DFT results

beta-AgI (space group P63mc) (at 1 GPa) was studied in DFT (PBEsol), where its a-axis length equals 4.516 angstrom, its lattice parameter c equals 7.388 angstrom, its D_calc equals 5.976 g/cm³, its mean NN distance equals 2.767 angstrom, its shortest Ag nearest-neighbour distance equals 2.767 angstrom and its maximum first-shell Ag–neighbour separation r_max equals 2.768 angstrom. Experiment gives AgI (wurtzite, P63mc) at ambient pressure a = 4.594, c = 7.51 Å. Experiment gives AgI (α, hexagonal, P63mc) at ambient pressure a density of 5.683 g/cm³ (293 K). Within DFT (PBEsol), shandite-type Ni₃S₂Sn₂ (space group R-3m) ((0001) biaxial strain, ε = -0.75%) is found to have a phonon-induced electrical resistivity parallel to the basal plane at room temperature of 33.48 uOhm cm, a c-axis ρe-ph at room temperature of 77.13 uOhm cm, an electron-phonon coupling parameter of 0.397 and an electronic MFP λe (T = 300 K) of 5.791 nm. In the lab, unstrained Ni3S2Sn2 (R-3m) shows a resistivity of 40 μΩ cm (polycrystal, 98% dense, 300 K, Linseis LSR3-800). rhombohedral LuRbS₂ (space group R-3m) was studied in DFT (r2SCAN) (remark: doubtful: it includes the strain energy of another functional's geometry), where its formation energy from the elements equals -2.13 eV/atom. zinc-blende AlAs (space group F-43m) was studied in PBE+D3, where its CBM effective mass equals 0.32 m_0. Measurements on it find an electron mass of 0.71 m_e (low temperature). Ru2Pt (space group P-3m1) was studied in PET-OMAD-S (machine-learned potential), where its average volume per atom equals 13.9 Å^3/atom. Within PET-OMAD-S (machine-learned potential), trigonal ordered Hg₀.₅Zn₀.₅S (space group P3m1) is found to have an incompressibility of 65 GPa. tetragonal GeHf₄S₄Si₃ (space group I-42m) was studied in DFT (PBEsol), where its transverse acoustic velocity vT in polycrystalline form equals 3.438 km s⁻¹ and its elastic Debye temperature θD equals 446.6 K. Within DFT (r2SCAN), cubic Ag₂Na (space group Fd-3m) is found to have a softest optical mode frequency at q = 0 (negative if unstable) of 61.34 cm-1, an electron-phonon coupling parameter of 0.212 and an electronic MFP λe (T = 300 K) of 23.58 nm.